Simulation summary

According to r2SCAN+D3(BJ)-ATM, a neutral Cu vacancy in Li2Cu2TeO6 (space group C2/m) (33-atom cell) has a M_tot per cell of 1 Bohr magnetons and a maximum site-projected spin moment of 0.666 Bohr magnetons.
According to OFR2, Ga₂InPtLa (space group #129) has an electronic density of states near the Fermi level (within about 0.2 eV) of 0.435 states/eV per atom.
At the PET-OMat-S+D3(BJ) (machine-learned potential) level, Ga₄InP₄Sb (space group #44) shows a lowest q = 0 optical phonon frequency ν_opt (minus sign if imaginary) of 47.82 cm⁻¹.
At the vdW-DF-cx level, GaNi₂Ca (space group #194) shows an electronic density of states near the Fermi level (within about 0.2 eV) of 0.621 states/eV per atom.
At the r²SCAN level, RhNi₂PdO₆ (space group #146) (remark: doubtful: two programs disagree under PBEsol) shows a formation energy from the elements of -0.94 eV/atom.
At the HSE06 level, a vanadium dopant on a Si site in X1-La₂SiO₅ (substituted fraction x = 1/4) shows a calculated largest energy gap near the Fermi level of 2.981 eV, a calculated gap between the highest occupied and lowest unoccupied levels of 2.981 eV, a M_tot per cell of 1 Bohr magnetons and a maximum site-projected spin moment of 0.743 Bohr magnetons. Experiment gives La2SiO5 (P21/c) an optical gap of 4.94 eV (undoped, indirect Tauc plot, diffuse reflectance).
At the TASK level, CuSbSe (space group #62) shows a calculated Eg of 0.21 eV.
According to WC, the (110) surface of AgInSn (space group F-43m) (7.0 Å film) has an electron work function of 4.08 eV.
At the LDA level, a (100)-oriented surface of MnZr₂Hf₃ (space group #65) (9.7 Å thick) (remark: doubtful: it includes the strain energy of another functional's geometry) shows a γ_surf of 1.84 J m⁻².
At the r2SCAN+rVV10 level, a (010)-oriented surface of NiPt₅Ge₃ (space group #38) (11.5 Å thick) shows an electronic density of states near the Fermi level (within about 0.2 eV) of 0.347 states/eV per atom.
According to r²SCAN, PtRu₃GeSi₃ (space group #99) has an electronic density of states near the Fermi level (within about 0.2 eV) of 0.369 states/eV per atom.
According to PBEsol+DMFT, Ta5Fe (space group P4/mmm) has a largest long-lived d-shell local moment in the paramagnetic state of 0.462 Bohr magnetons, an instantaneous d-shell moment (maximum over sites) of 1.830 Bohr magnetons and a mass enhancement m*/m of 1.198.
At the PBEsol level, a (010)-oriented surface of ZnSiO₃ (space group #30) (3.6 Å thick) shows a γ_surf of 1.12 J m⁻².
At the PBEsol level, M'-LuTaO4 (space group P2/c) shows a cell volume per atom of 11.8 Å3/atom. Experimentally, LuTaO4 (P2/c) has a volume of 11.92 Å³/atom (diffraction).
At the PBEsol level, FePd2Au (space group P4/mmm) shows an isotropic aggregate VP of 4.490 km s⁻¹, a transverse wave speed cT in a polycrystalline solid of 2.127 km s⁻¹ and a Debye temperature from elastic wave velocities of 292.1 K.
According to WC, a (100)-oriented surface of Ga₂In₂Mg₇ (space group #12) (10.3 Å thick) (remark: doubtful) has an electronic density of states near the Fermi level (within about 0.2 eV) of 0.411 states/eV per atom.